Formula  Space group  Case  Functional  Remark  Result  expt.
tetragonal BaSrSn<sub>2</sub>N<sub>4</sub>  I-4  1/1 SL  DFT-PBEsol  -  effective mass of electrons 0.24 m_e  -
tetragonal Na<sub>2</sub>SrCaSb<sub>2</sub>  P-4m2  3/3 SL  DFT-HSE06  doubtful  effective mass of electrons 0.56 m_e  -
orthorhombic VMoGe<sub>4</sub>  Cmme  2/2 SL  DFT-r2SCAN  -  heat of formation -0.1 eV atom⁻¹  -
SiGeO4  I-4  1 + 1 superlattice  GW (G0W0@r2SCAN)  -  calculated E<sub>gap</sub> 8.3 eV  -
monoclinic ScInTeSe  Pm  2/2 SL  BEEF-vdW  doubtful: it includes the strain energy of another functional's geometry  heat of formation -1.0 eV atom⁻¹  -
Ni<sub>3</sub>GaTe<sub>2</sub>  -  two-dimensional crystal, 180°-twisted bilayer, Te-on-Ni stacking  HISS  -  calculated E<sub>gap</sub> 0.0 eV  -
Pd4Al3Ga3  P2/c  2 + 2 superlattice  DFT-r2SCAN  -  Al–neighbour distance averaged over the 6 closest atoms 2.621 angstrom; Ga–neighbour distance averaged over the 6 closest atoms 2.642 angstrom  -
Sb<sub>2</sub>SSe<sub>2</sub>  -  two-dimensional crystal, 180°-twisted bilayer, Se-on-S stacking  r2SCAN+D4  -  bilayer binding energy 0.251 J/m^2  -
tetragonal K<sub>2</sub>Na<sub>2</sub>PoTe  P4mm  1/1 SL  PET-MAD-S 1.6 (machine-learned potential)  -  heat of formation -1.2 eV atom⁻¹  -
orthorhombic Rb<sub>2</sub>MnBr<sub>2</sub>Cl<sub>2</sub>  Cmm2  2/2 SL  PET-OMat-S (machine-learned potential)  not the ground state  atomic volume 33 A^3/atom  -
rhombohedral RbCs<sub>2</sub>Cu<sub>3</sub>P<sub>2</sub>  R-3m  -  DD-r2SCANH  -  calculated E<sub>gap</sub> 2.5 eV  -
delafossite AgScO2  R-3m  -  DFT-HSE06  -  atomic volume 14 A^3/atom  -
VIr3  Pm-3m  -  SOGGA  -  atomic volume 14 A^3/atom  volume = 13.85 Å³/atom (diffraction)
orthorhombic Fe<sub>2</sub>Pd<sub>3</sub>Au  Cmmm  -  GAM  doubtful: it includes the strain energy of another functional's geometry  heat of formation 0.0 eV atom⁻¹  -
tetragonal ScSF  P4/nmm  -  HISS+SOC  -  hole effective mass m<sub>h</sub>* harmonically averaged over directions 0.506 m_e  -
monoclinic Cr<sub>2</sub>TiSe<sub>4</sub>  C2/m  -  DFT-PBEsol  -  magnetic moment 0.9 Bohr magnetons per atom  -